Simulation summary

Task: estimate the DFT-PBE result for CdZn3O4 in P-43m.
Answer: volume 13.5 Å³ per atom

Q: What does DFT-PBE give for YMn2Ge2C in P4/mmm (no spin)?
A: The volume is 13.9 Å³ per atom.

Task: estimate the DFT-PBE result for CCr2Pd3 in P4332, No. 212.
Answer: volume 13.2 Å³ per atom

Task: estimate the revPBE result for rock salt NaCl in Fm-3m, No. 225 (under an applied pressure of 3 GPa).
Answer: volume 22.1 Å³ per atom
In the lab, NaCl (Fm-3m) at ambient pressure shows a volume of 22.42 Å³/atom (295 K, diffraction).